{"compound": "scheelite-type NH4ReO4", "experimental value": "refractive index 1.646 (powder, at 589 nm, in the basal plane, grain immersion in white light)", "method": "r2SCAN+rVV10 shifted to the HSE06 gap", "long-wavelength limit of the optical refractive index n∞": 1.82, "high-frequency relative permittivity": 3.33, "index of refraction at 589 nm": 1.86, "Δn (long-wavelength limit)": 0.020, "Δn(589 nm)": 0.022, "Abbe number Vd": 32}
{"compound": "MnInAlS4", "space_group": "Imma", "method": "r2SCAN shifted to the HSE06 gap", "long-wavelength limit of the optical refractive index n∞": 2.45, "high-frequency relative permittivity": 6.01, "index of refraction at 589 nm": 2.59, "Δn (long-wavelength limit)": 0.026, "Δn(589 nm)": 0.037, "direct absorption onset at α = 1 μm⁻¹ [eV]": 2.76}
{"compound": "C9H8INO2S", "space_group": "P-1", "method": "r2SCAN+rVV10 shifted to the HSE06 gap", "long-wavelength limit of the optical refractive index n∞": 1.84, "high-frequency relative permittivity": 3.40, "index of refraction at 589 nm": 1.91, "Δn (long-wavelength limit)": 0.454, "Δn(589 nm)": 0.536, "Abbe number Vd": 16}
{"compound": "PbCdZnO4", "space_group": "Imma", "method": "r2SCAN shifted to the HSE06 gap", "long-wavelength limit of the optical refractive index n∞": 2.22, "high-frequency relative permittivity": 4.92, "index of refraction at 589 nm": 2.48, "Δn (long-wavelength limit)": 0.072, "Δn(589 nm)": 0.180, "direct absorption onset at α = 1 μm⁻¹ [eV]": 2.02}
{"compound": "SrBiTaO6", "space_group": "P-31c", "method": "r2SCAN shifted to the HSE06 gap", "long-wavelength limit of the optical refractive index n∞": 2.04, "high-frequency relative permittivity": 4.17, "index of refraction at 589 nm": 2.13, "Δn (long-wavelength limit)": 0.211, "Δn(589 nm)": 0.260, "Abbe number Vd": 15}
{"compound": "SrGaAtO6", "space_group": "P-31c", "method": "r2SCAN shifted to the HSE06 gap", "long-wavelength limit of the optical refractive index n∞": 1.94, "high-frequency relative permittivity": 3.74, "index of refraction at 589 nm": 2.01, "Δn (long-wavelength limit)": 0.090, "Δn(589 nm)": 0.111, "Abbe number Vd": 15}
{"compound": "C9H3DyO6", "space_group": "P4322", "method": "r2SCAN+rVV10 shifted to the HSE06 gap", "long-wavelength limit of the optical refractive index n∞": 1.51, "high-frequency relative permittivity": 2.28, "index of refraction at 589 nm": 1.54, "Δn (long-wavelength limit)": 0.083, "Δn(589 nm)": 0.094, "Abbe number Vd": 22}
{"compound": "CaRhIrP2", "space_group": "P3221", "method": "r2SCAN shifted to the HSE06 gap", "long-wavelength limit of the optical refractive index n∞": 5.36, "high-frequency relative permittivity": 28.8, "index of refraction at 589 nm": 3.92, "Δn (long-wavelength limit)": 0.530, "Δn(589 nm)": 1.186, "direct absorption onset at α = 1 μm⁻¹ [eV]": 0.70}
{"compound": "AcIF2", "space_group": "P-3m1", "method": "r2SCAN shifted to the HSE06 gap+SOC", "long-wavelength limit of the optical refractive index n∞": 1.89, "high-frequency relative permittivity": 3.56, "index of refraction at 589 nm": 1.93, "Δn (long-wavelength limit)": 0.017, "Δn(589 nm)": 0.016, "Abbe number Vd": 31}
{"compound": "KYC8O8", "space_group": "P4/mcc", "method": "r2SCAN shifted to the HSE06 gap", "long-wavelength limit of the optical refractive index n∞": 1.86, "high-frequency relative permittivity": 3.48, "index of refraction at 589 nm": 1.93, "Δn (long-wavelength limit)": 0.228, "Δn(589 nm)": 0.259, "Abbe number Vd": 19}
{"compound": "Ti2Pt2GaBi", "space_group": "I-42d", "method": "r2SCAN shifted to the HSE06 gap", "long-wavelength limit of the optical refractive index n∞": 4.35, "high-frequency relative permittivity": 18.9, "index of refraction at 589 nm": 6.69, "Δn (long-wavelength limit)": 0.005, "Δn(589 nm)": 0.394, "direct absorption onset at α = 1 μm⁻¹ [eV]": 1.56}
{"compound": "Mg2WMoO6", "space_group": "P21/c", "method": "r2SCAN+U shifted to the HSE06 gap", "long-wavelength limit of the optical refractive index n∞": 2.32, "high-frequency relative permittivity": 5.38, "index of refraction at 589 nm": 2.69, "Δn (long-wavelength limit)": 0.194, "Δn(589 nm)": 0.651, "direct absorption onset at α = 1 μm⁻¹ [eV]": 1.76}
{"compound": "NaTlAg2Te2", "space_group": "P-3m1", "method": "r2SCAN+rVV10 shifted to the HSE06 gap", "long-wavelength limit of the optical refractive index n∞": 3.17, "high-frequency relative permittivity": 10.0, "index of refraction at 589 nm": 3.47, "Δn (long-wavelength limit)": 0.449, "Δn(589 nm)": 0.266, "direct absorption onset at α = 1 μm⁻¹ [eV]": 1.09}
{"compound": "BaCaI4", "space_group": "P2/m", "method": "r2SCAN+rVV10 shifted to the HSE06 gap", "long-wavelength limit of the optical refractive index n∞": 1.90, "high-frequency relative permittivity": 3.60, "index of refraction at 589 nm": 1.95, "Δn (long-wavelength limit)": 0.039, "Δn(589 nm)": 0.044, "Abbe number Vd": 23}
{"compound": "RbIrF5", "space_group": "C2/c", "method": "r2SCAN shifted to the HSE06 gap", "long-wavelength limit of the optical refractive index n∞": 1.63, "high-frequency relative permittivity": 2.65, "index of refraction at 589 nm": 1.67, "Δn (long-wavelength limit)": 0.027, "Δn(589 nm)": 0.054, "direct absorption onset at α = 1 μm⁻¹ [eV]": 2.99}
{"compound": "C30H22N8O2", "space_group": "P-1", "method": "r2SCAN+rVV10 shifted to the HSE06 gap", "long-wavelength limit of the optical refractive index n∞": 1.99, "high-frequency relative permittivity": 3.95, "index of refraction at 589 nm": 2.21, "Δn (long-wavelength limit)": 0.737, "Δn(589 nm)": 1.145, "direct absorption onset at α = 1 μm⁻¹ [eV]": 2.56}